Simulation summary

DFT-LDA predicts that VPt (P4/mmm, no. 123) has a V/N of 13.5 Å3/atom. In experiments on VPt (P4/mmm), the volume is 14.08 Å³/atom (diffraction). DFT (r2SCAN) gives InCu5 (P-3m1, no. 164) a V/N of 13.6 Å3/atom. DFT (r2SCAN) gives ordered Ta0.5Nb0.5Co2 (F-43m, no. 216) (superlattice period 1 + 1) a V/N of 12.4 Å3/atom. vdW-DF-cx gives Sc2BiSb (P3m1, no. 156) (superlattice period 2 + 2) a calculated energy gap of 0.00 eV. PET-OMAD-S (machine-learned potential) gives SrPb2 (P-3m1, no. 164) a V/N of 33.8 Å3/atom. hybrid DFT (HSE06) predicts that CaAuZn (Pnma) has a calculated energy gap of 0.00 eV. DFT (r2SCAN) gives Ti2ON (P-62m, no. 189) (superlattice period 2 + 2) a crystallographic density Dx of 5.005 g/cm^3, an average distance from each atom to its closest neighbor of 2.013 Å, a unit-cell parameter a of 5.048 Å, a cell parameter along the c axis of 11.34 Å, an average bond length from O to its 5 closest atoms of 2.102 Å and an average bond length from N to its 5 closest atoms of 2.058 Å. r2SCAN+SOC gives ordered Ba0.5Sr0.5O (P-6m2, no. 187) (superlattice period 1 + 1) a V/N of 18.7 Å3/atom. SevenNet-l3i5 (machine-learned potential) gives FeRuAlP (Pmm2) (2 + 2 superlattice) a V/N of 13.5 Å3/atom. EAM (force field) predicts that TaCoNiAl (R-3m, no. 166) (superlattice period 2 + 2) has a bulk modulus K of 132 GPa. DFT (PBEsol) gives MnNiN (P2_12_12, no. 18) (superlattice period 2 + 2) an enthalpy of formation of -0.21 eV per atom. hybrid DFT (HSE06) gives ordered Ta0.5Nb0.5Al3 (P4/nmm, no. 129) (superlattice period 2 + 2) a bulk modulus K of 139 GPa. DFT (PBEsol) predicts that CrMoB (P4/nbm, no. 125) (superlattice period 2 + 2) has a Debye temperature from elastic constants of 676.5 K. r2SCAN+SOC gives YAgGe (P6_3/mmc, no. 194) a DOS within ~0.4 eV of EF of 0.304 states/eV per atom. PET-OMat-S (machine-learned potential) gives Hf2Ta2InGa (P2/c) (2 + 2 superlattice) a bulk modulus K of 128 GPa. DFT (r2SCAN) predicts that Ti2AgAu (Pmm2, no. 25) (superlattice period 1 + 1) has an average bond length from Au to its 12 closest atoms of 2.883 Å. MACE-MPA-0 (machine-learned potential) predicts that LaPtGe2 (Cmcm) has an enthalpy of formation of -0.95 eV per atom. PET-OMat-S (machine-learned potential) predicts that FeNiZn4Ag2 (P4/mmm, no. 123) has a GH of 39.27 GPa, a VRH-averaged elastic modulus E of 104.5 GPa, a C11 of 170.8 GPa, a C12 of 57.02 GPa, a C13 of 88.82 GPa and a C33 of 116.6 GPa. MACE-MPA-0 (machine-learned potential) gives Pb2CdHgS3Se (R3m) (1 + 1 superlattice) a V/N of 24.6 Å3/atom. SevenNet-0 (machine-learned potential) gives LaYPt4Ga4 (P4/nmm, no. 129) (superlattice period 2 + 2) a bulk modulus K of 107 GPa. HSE12s gives Ca2Eu2As2O (I4/mmm, no. 139) (superlattice period 1 + 1) a V/N of 24.3 Å3/atom. DFT (r2SCAN) predicts that M-yttrium niobate (remark: doubtful) has an electron effective mass m* of 1.61 m0. DFT-LDA gives ordered Ga0.5In0.5O (R-3m, no. 166) (remark: doubtful: it includes the strain energy of another functional's geometry) an enthalpy of formation of -1.44 eV per atom. HSE03 predicts that Mn2VSi (F-43m, no. 216) (remark: doubtful) has a calculated energy gap of 0.00 eV.